Computed values

[r2SCAN+U] FeO2 (space group P42/mnm): volume = 10.1 Å3/atom; vs measured: FeO2 (P1): volume 14.21 Å³/atom (diffraction)
[DFT (PBE)] KF2 (space group P4/mmm): volume = 18.5 Å3/atom
[r2SCAN+rVV10] Au3InSe4 (space group Ibam): volume = 26.4 Å3/atom
[r2SCAN+rVV10] SmBi3 (space group Im-3m): volume = 34.5 Å3/atom
[DFT (r2SCAN)] LiPbSbTe3 (space group Cm): volume = 31.3 Å3/atom
[DFT (r2SCAN)] NaCu4Se4 (space group P6_3/mmc): volume = 19.6 Å3/atom
[hybrid DFT (HSE06)] beta-B2O3 (space group Cmc2_1): volume = 7.4 Å3/atom; vs measured: B2O3 (P3121): volume 9.05 Å³/atom (diffraction)
[DFT (r2SCAN)] Sr9Ca9Ni2 (space group R3m): volume = 44.9 Å3/atom
[r2SCAN+U+rVV10] MnTiI5 (space group P-1): volume = 35.4 Å3/atom
[r2SCAN+U+rVV10] KNiBr3 (space group Pnma): volume = 26.0 Å3/atom
[DFT (r2SCAN)] Nb2VC2 (space group Immm): volume = 12.1 Å3/atom
[DFT (r2SCAN)] Ca5MgB2N6 (space group Pmm2): volume = 14.1 Å3/atom